{"compound": "D03 Fe3Ge", "measured": "Fe3Ge (Fm-3m): a = 5.77 Å (nanostructure, HAADF-STEM)", "method": "PBEsol", "a [Å]": 5.636, "ρ [g cm⁻³]": 8.913, "average nearest-neighbor distance [Å]": 2.440, "mean Fe–neighbor distance (8 nearest neighbors) [Å]": 2.440}
{"compound": "SiS2", "system": "ultrathin sheet", "method": "HSE06+D3", "a [Å]": 3.260, "average nearest-neighbor distance [Å]": 2.290, "geometric thickness (center to center of the outermost atoms) [Å]": 2.608}
{"compound": "tetragonal Fe-Co-Pt compound Fe2CoPt", "space_group": "No. 139", "method": "PBEsol", "a [Å]": 3.653, "c-axis length [Å]": 7.270, "ρ [g cm⁻³]": 12.52, "average nearest-neighbor distance [Å]": 2.577, "mean Fe–neighbor distance (12 nearest neighbors) [Å]": 2.579}
{"compound": "WB2", "space_group": "R-3m", "measured": "WB2 (hexagonal): density 12.75 g/cm³", "method": "r2SCAN", "a [Å]": 2.928, "c-axis length [Å]": 11.56, "ρ [g cm⁻³]": 11.92, "average nearest-neighbor distance [Å]": 1.955, "mean B–neighbor distance (3 nearest neighbors) [Å]": 1.809}
{"compound": "Heusler FeCo2Ge", "measured": "a = 5.743 Å (powder X-ray diffraction)", "method": "r2SCAN", "a [Å]": 5.703, "ρ [g cm⁻³]": 8.822, "average nearest-neighbor distance [Å]": 2.469, "mean Co–neighbor distance (8 nearest neighbors) [Å]": 2.469}
{"compound": "monoclinic SnBiTe3 (tin bismuth telluride)", "space_group": "No. 11", "method": "r2SCAN+rVV10", "a [Å]": 7.525, "cell parameter along the b axis [Å]": 4.330, "c-axis length [Å]": 10.62, "ρ [g cm⁻³]": 7.074, "average nearest-neighbor distance [Å]": 3.019, "conventional unit-cell parameter β [degrees]": 105.3}
{"compound": "tetragonal PbSe2 (lead selenide)", "space_group": "No. 140", "measured": "a = 6.427, c = 7.703 Å (powder X-ray diffraction)", "method": "r2SCAN", "a [Å]": 6.478, "c-axis length [Å]": 7.799, "ρ [g cm⁻³]": 7.409, "average nearest-neighbor distance [Å]": 2.653, "⟨dNN⟩ for Se [Å]": 2.377}
{"compound": "LuNbCo4", "space_group": "F-43m", "method": "PBEsol", "a [Å]": 6.761, "ρ [g cm⁻³]": 10.82, "average nearest-neighbor distance [Å]": 2.522, "mean Nb–neighbor distance (16 nearest neighbors) [Å]": 2.835}
{"compound": "tetragonal LaCoSi3 (lanthanum cobalt silicide)", "space_group": "No. 107", "method": "r2SCAN", "a [Å]": 4.166, "c-axis length [Å]": 9.637, "ρ [g cm⁻³]": 5.602, "average nearest-neighbor distance [Å]": 2.438, "⟨dNN⟩ for Si [Å]": 2.289}
{"compound": "orthorhombic Ge3SSeTe", "space_group": "No. 44", "method": "r2SCAN", "a [Å]": 3.907, "cell parameter along the b axis [Å]": 5.752, "c-axis length [Å]": 12.93, "ρ [g cm⁻³]": 5.217, "average nearest-neighbor distance [Å]": 2.607, "mean Ge–neighbor distance (6 nearest neighbors) [Å]": 2.920}
{"compound": "hexagonal LuCuSi (lutetium copper silicide)", "space_group": "No. 194", "measured": "a = 4.13, c = 7.04 Å (diffraction)", "method": "r2SCAN", "a [Å]": 4.068, "c-axis length [Å]": 7.299, "ρ [g cm⁻³]": 8.464, "average nearest-neighbor distance [Å]": 2.557, "mean Lu–neighbor distance (12 nearest neighbors) [Å]": 2.974}
{"compound": "chalcopyrite ZnSnP2", "measured": "a = 5.65, c = 11.3 Å, density 4.52 g/cm³ (chalcopyrite, 298 K, X-ray)", "method": "HSE06", "a [Å]": 5.666, "c-axis length [Å]": 11.34, "ρ [g cm⁻³]": 4.490, "average nearest-neighbor distance [Å]": 2.427, "mean P–neighbor distance (4 nearest neighbors) [Å]": 2.455}
{"compound": "orthorhombic Sr-Pd-Ga compound Sr2Pd2Ga", "space_group": "No. 43", "method": "r2SCAN", "a [Å]": 10.30, "cell parameter along the b axis [Å]": 15.85, "c-axis length [Å]": 5.949, "ρ [g cm⁻³]": 6.263, "average nearest-neighbor distance [Å]": 2.796, "mean Sr–neighbor distance (15 nearest neighbors) [Å]": 3.505}
{"compound": "rhombohedral Sr2SbBr", "space_group": "No. 166", "method": "HSE06", "a [Å]": 4.803, "c-axis length [Å]": 22.41, "ρ [g cm⁻³]": 4.194, "average nearest-neighbor distance [Å]": 3.293, "mean Sb–neighbor distance (6 nearest neighbors) [Å]": 3.239}
{"compound": "tetragonal In4P2AsSb", "space_group": "No. 82", "method": "HSE06", "a [Å]": 6.112, "c-axis length [Å]": 12.18, "ρ [g cm⁻³]": 5.238, "average nearest-neighbor distance [Å]": 2.604, "mean In–neighbor distance (4 nearest neighbors) [Å]": 2.647}
{"compound": "trigonal WMoAs2Br2", "space_group": "No. 156", "method": "r2SCAN+D3(BJ)", "a [Å]": 3.277, "c-axis length [Å]": 13.18, "ρ [g cm⁻³]": 7.983, "average nearest-neighbor distance [Å]": 2.565, "mean As–neighbor distance (3 nearest neighbors) [Å]": 2.550}